Simulation summary

VPt$_{7}$ [Fm-3m] (under 2 GPa pressure) was studied in r2SCAN, where its mean atomic volume equals 15.0 Å³ per atom.

C$_{16}$H$_{2}$Br$_{2}$F$_{10}$N$_{4}$ [P-1] (under 4 GPa pressure) was studied in r2SCAN+D3(BJ), where its mean atomic volume equals 10.3 Å³ per atom. In experiments on C16H2Br2F10N4 (P-1) at ambient pressure, the volume is 12.45 Å³/atom (100 K, diffraction).

Within r2SCAN, WNbV$_{2}$C$_{3}$ [R3m] is found to have a mean atomic volume of 10.8 Å³ per atom.

MgCdZnSe$_{3}$ [P6$_{3}$mc] was studied in BLYP, where its mean atomic volume equals 27.8 Å³ per atom.

Within PET-MAD-S 1.6 (machine-learned potential), Ti$_{8}$SiGeC$_{4}$S$_{2}$ [Imm2] (under 4 GPa pressure) is found to have a mean atomic volume of 12.5 Å³ per atom.

Within PET-OMat-S (machine-learned potential), Li$_{2}$FeAlO$_{4}$ [Pmn2$_{1}$] is found to have a mean atomic volume of 10.8 Å³ per atom.

Within PBEsol, NbW7 [P4/mmm] (at 8 GPa) is found to have a mean atomic volume of 15.5 Å³ per atom.

BiSF [P3m1] was studied in rev-vdW-DF2, where its mean atomic volume equals 20.7 Å³ per atom.

Within r2SCAN+D3(BJ), C$_{5}$N$_{4}$ [R3c] is found to have a mean atomic volume of 13.8 Å³ per atom.

Within HSE03, SrYMg$_{4}$Pt$_{2}$ [Amm2] (+1% strain applied along the [100] axis) is found to have a mean atomic volume of 23.3 Å³ per atom.

Within EAM (force field), NiCu10Al3 [P3m1] is found to have a mean atomic volume of 12.7 Å³ per atom.

body-centered cubic argon was studied in HSE06+D3, where its mean atomic volume equals 43.0 Å³ per atom.

NbAl5 [R32] was studied in r2SCAN, where its mean atomic volume equals 16.0 Å³ per atom.

HfCuGe [P63/mmc] was studied in r2SCAN-L, where its mean atomic volume equals 15.9 Å³ per atom.

CsPbI$_{2}$Br [Pmmm] was studied in r2SCAN, where its mean atomic volume equals 46.0 Å³ per atom. When CsPbI2Br (P21/m) is measured, the volume is 48.16 Å³/atom (295 K, diffraction).

CdGeSe [P3m1] was studied in r2SCAN+rVV10, where its mean atomic volume equals 22.5 Å³ per atom.

Pt$_{3}$Au$_{5}$ [Cmmm] was studied in EAM (force field) (remark: doubtful: it relaxed to a cell whose proportions differ from the given one's by over 8%), where its mean atomic volume equals 16.2 Å³ per atom.

ZnBiP [P3m1] was studied in TM, where its mean atomic volume equals 20.6 Å³ per atom.

In2Ga3As2Sb3 [R3m] (-0.8% biaxial strain in the (0001) plane) was studied in GAM, where its mean atomic volume equals 31.1 Å³ per atom.

Within MACE-MPA-0 (machine-learned potential), Sc4PtNi2Sn [R-3m] is found to have a mean atomic volume of 18.1 Å³ per atom.

Within HSE06, Ca2SiS4 [P21/m] is found to have a mean atomic volume of 22.4 Å³ per atom.

Hf$_{2}$VGe$_{2}$ [P4/mbm] was studied in r2SCAN+SOC, where its mean atomic volume equals 17.1 Å³ per atom.

Within PBEsol, wurtzite-stannite MgCu$_{2}$SiSe$_{4}$ (+0.5% strain applied along the [010] axis) is found to have a mean atomic volume of 21.7 Å³ per atom. Experiment gives unstrained MgCu2SiSe4 (Pmn21) a volume of 21.98 Å³/atom (293 K, diffraction).

Within MACE-MPA-0 (machine-learned potential), Cd$_{2}$SnS$_{3}$ [P-3m1] is found to have a mean atomic volume of 22.2 Å³ per atom.